Task: estimate the r²SCAN0 result for Ba2TiPbO6 (#225).
Answer: calculated E_gap 3.6 eV

Q: What does PBE give for CoIn3 (#136)?
A: The volume per atom is 21 Å³ per atom.
Measurements on CoIn3 (P42/mnm) find a volume of 20.70 Å³/atom (diffraction).

Q: What does SevenNet-0 (machine-learned potential) give for lutetium fluoride (#164) (-3.6% uniaxial strain along [0001])?
A: The volume per atom is 13 Å³ per atom.

Q: What does vdW-DF2 give for Hf2TiN2O (#139)?
A: The electronic DOS in a window of about ±0.2 eV centered on the Fermi energy is 0.485 states/eV per atom.

Task: estimate the SevenNet-l3i5 (machine-learned potential) result for Ga4PAsSb2 (#160).
Answer: volume per atom 26 Å³ per atom

Q: What does r2SCAN give for 6H-zinc selenide (-1.5% uniaxial strain along [1-100])?
A: The conduction-band effective mass is 0.13 m₀.
Experiment gives unstrained ZnSe (zincblende, F-43m) an electron mass of 0.14 m_e (300 K).

Task: estimate the MACE-MPA-0+D3(BJ) (machine-learned potential) result for BiSbTe2 (#156) (+2.4% uniaxial strain along [1-100]).
Answer: volume per atom 33 Å³ per atom

Q: What does rigid-ion Morse (force field) give for monoclinic zirconia (+1.6% biaxial strain in the (100) plane)?
A: The strain energy is 8.932 meV atom⁻¹ and the average in-plane stress (σxx + σyy)/2 (tensile > 0) is 7.396 GPa.

Q: What does PBE give for MoRh (#65) (on the lattice of MoAg)?
A: The electronic DOS in a window of about ±0.2 eV centered on the Fermi energy is 1.337 states/eV per atom and the mean magnitude of the group velocity on the Fermi surface is 4.128 10⁵ m/s.

Task: estimate the r2SCAN result for Au5CuSn6 (#164) (-1.6% biaxial strain in the (0001) plane).
Answer: volume per atom 22 Å³ per atom

Q: What does LDA give for lacunar spinel Mo4GaSe8 (+0.8% biaxial strain in the (001) plane) (remark: doubtful: the smearing may have much effect on the result)?
A: The highest spin moment of any atom is 0.001 μ_B.

Q: What does PBE give for GaAlNSb (Pmm2)?
A: The electronic DOS in a window of about ±0.2 eV centered on the Fermi energy is 0.312 states/eV per atom and the mean magnitude of the group velocity on the Fermi surface is 7.315 10⁵ m/s.

Q: What does PBE give for Rb2CoSe2 (#72) (remark: not the ground state)?
A: The calculated E_gap is 0.0 eV.

Task: estimate the r2SCAN result for TaNb2B2 (P4/mbm) (+4.5% biaxial strain in the (001) plane).
Answer: electronic DOS in a window of about ±0.2 eV centered on the Fermi energy 0.330 states/eV per atom, strain energy 80.49 meV atom⁻¹ and average in-plane stress (σxx + σyy)/2 (tensile > 0) 20.46 GPa

Task: estimate the HSE06@PBE result for AgAsSe2 (P3m1).
Answer: calculated direct gap Eg,dir 0.765 eV
Experiment gives AgAsSe2 (rocksalt (B1), Fm-3m) a band gap of 0.9 eV.

Q: What does PET-MAD-S 1.6 (machine-learned potential) give for T-La2CuO4 (I4/mmm) (+2% uniaxial strain along [001])?
A: The strain energy is 3.437 meV atom⁻¹ and the tension-positive uniaxial stress is 4.122 GPa.